r2SCAN+rVV10 predicts that CuCo2Se3 [R3m] (no spin) has an E_form of -0.14 eV per atom.

HSE06+D3 predicts that rhombohedral B6C2F12 [R-3, No. 148] has a net magnetization of 0.00 μB per atom.

r2SCAN gives orthorhombic SrIr5Ge3 [Cmcm, No. 63] a theoretical density of 13.30 g/cm³, a formation energy ΔE_cp relative to the most competing phases of 117 meV per atom, an atomization energy per atom of 5.81 eV per atom and an electronic density of states at the Fermi level N(E_F) of 0.61 per eV per atom.

r2SCAN predicts that monoclinic SrCd2Te2O7 [C2, No. 5] has a bulk elastic modulus of 61 GPa.

r2SCAN+rVV10 predicts that Bi3SbTe6 [P-3m1] has an E_form of -0.17 eV per atom.

r2SCAN gives orthorhombic AgF2 (silver difluoride) [Pna21, No. 33] a theoretical E_g of 0.82 eV. In the lab, AgF2 (alpha-AgF2, Pbca) shows a band gap of 2.2 eV (ceramic, spectroscopic ellipsometry).

r2SCAN+rVV10 gives AlSnTaO6 [Pnc2] a theoretical direct band gap of 3.80 eV.

r2SCAN gives a hexagonal MnPtGa(11-24) slab a work function of 4.39 eV.

r2SCAN+U predicts that monoclinic Cs4Cu4MgCoAlF24 [P2/m, No. 10] (remark: the magnetic order is undecided) has a maximum local magnetic moment of 3.12 Bohr magnetons, a saturation magnetization of 0.09 T and an energy advantage of parallel spin alignment over the best alternative arrangement of -59 meV per magnetic atom.

r2SCAN gives orthorhombic AlSi3 [Pmma, No. 51] a theoretical density of 2.41 g/cm³, a formation energy ΔE_cp relative to the most competing phases of 25 meV per atom, an atomization energy per atom of 4.37 eV per atom and an electronic density of states at the Fermi level N(E_F) of 0.11 per eV per atom.

r2SCAN predicts that an orthorhombic V2PdAu2(001) slab [Immm, No. 71] has a work function of 5.07 eV.

r2SCAN predicts that trigonal Y8TiB12CO2 [P-3m1, No. 164] has a volume of 12.3 Å3/atom.